Sn2SiGe3 in P3m1, no. 156
functional: BLYP
remark: doubtful: it includes the strain energy of another functional's geometry
formation energy from the elements: 0.13 eV per atom

Si2GeN4 in P1, no. 1
functional: LDA
average distance from Si to its 4 nearest neighbors: 1.731 Å

TaNb3N4 in P-6m2, S substituting for N (next to 6 Nb), 1 in 16
functional: PBEsol
energy of substitution: 2.29 eV

In2GaAs2Sb in Imm2, (100) surface, 4.3 Å film
functional: PBEsol
electron affinity: 3.68 eV

Li2HOI (001) surface in Pnma, no. 62, film thickness 6.6 Å
functional: HSE06
calculated VBM–CBM gap: 4.91 eV

Al2PAs in P1, no. 1
functional: PBE
orientationally averaged effective hole mass (harmonic average): 0.285 m_e

Pt2YSi2 (100) surface in P4/nmm, no. 129, film thickness 6.3 Å
functional: PBEsol
workfunction: 4.45 eV

ScInN2, (010) film, about 8 Å thick ({110} on the underlying cubic axes), with Y for the outermost Sc
functional: PBE
remark: doubtful
workfunction: 3.66 eV

Ni2Fe5 (100) surface in C2/m, no. 12, film thickness 4.1 Å
functional: PBEsol
density of states within about 0.2 eV of the Fermi energy: 1.189 states/eV per atom
spin polarization near EF: -57.40 %
maximum site-projected spin moment: 2.709 μ_B

Pb3SSeTe (100) surface in I4mm, no. 107, film thickness 8.7 Å
functional: PBE
calculated VBM–CBM gap: 0.74 eV

Ni2YGe2 (100) surface in I4/mmm, no. 139, film thickness 8.1 Å
functional: r2SCAN
density of states within about 0.2 eV of the Fermi energy: 0.628 states/eV per atom

WTaTe4 in P-6m2, no. 187, neutral Ta vacancy (V_Ta), 24 atoms per supercell, pure elements as reference
functional: PET-OMat-S (machine-learned potential)
remark: doubtful: it includes the strain energy of another functional's geometry
formation enthalpy: 2.27 eV

rhombohedral ScZnInO4 in R3m, B-on-Zn substitution, 1-in-4 replacement
functional: LDA
calculated maximum gap around the Fermi energy: 1.756 eV
calculated HOMO-LUMO gap: 0.000 eV

AlBP2 in R3m, no. 160, neutral Li interstitial (Li_i), 28 atoms per supercell
functional: PBEsol
remark: doubtful
calculated maximum gap around the Fermi energy: 0.468 eV

MoW3Se4Te2S2 in Pm, no. 6
functional: PBE+D3(BJ)
average volume per atom: 20.2 A^3/atom

Cu in Fm-3m, no. 225
functional: PBEsol
density of states within about 0.2 eV of the Fermi energy: 0.299 states/eV per atom
⟨vF⟩: 10.92 10⁵ m/s

MoSeTe in R3m, no. 160, two-dimensional crystal, 3-layer-thick film
functional: HSE06@PBE
calculated VBM–CBM gap: 0.60 eV

3R graphite (C), two-dimensional crystal, 3-layer-thick film
functional: r2SCAN
remark: doubtful
workfunction: 4.35 eV
measured: C (graphene monolayer, P63/mmc): work function = 4.65 eV (monolayer, ultraviolet photoemission spectroscopy)

CdZn3Te2Se2 in Fmm2, no. 42
functional: r2SCAN
orientationally averaged effective hole mass (harmonic average): 0.242 m_e
polycrystalline shear modulus in the Voigt-Reuss-Hill approximation: 23.08 GPa
Young's modulus (Voigt–Reuss–Hill average): 60.51 GPa
frequency of the highest optical mode at Γ in the computed cell: 202.0 cm⁻¹
energy of mixing ΔE_mix (reference states: Cd2TeSe and Zn2TeSe, both in space group P-4m2): 6.878 meV/atom
Poisson's ratio (Voigt–Reuss–Hill average): 0.311

AlLiSiGeO6 in C2, no. 5
functional: HSE06@PBE
calculated VBM–CBM gap: 5.93 eV

SiGe in P3m1, (11-20) surface, 5.9 Å film, hydrogen-capped
functional: HSE06@PBE
calculated VBM–CBM gap: 2.14 eV
measured: Si0.5Ge0.5 (alloy, amorphous): optical gap = 1.43 eV (film, hydrogenated a-Si,Ge:H, about 50 at.% Ge, magnetron sputtered, Tauc plot)

TaTe4 (110) surface in P4/mcc, no. 124, film thickness 18.8 Å
functional: PBE
specific surface energy: 0.18 J m⁻²

Ta2O5 in Cmmm, N substituting for O (site 3 of 3), 1 in 20
functional: MACE-MPA-0 (machine-learned potential)
energy of substitution: 4.54 eV

Al3InN4 in P-43m
functional: optB88-vdW
polycrystalline shear wave velocity: 4.689 km/s
Debye temperature derived from elastic moduli: 678.7 K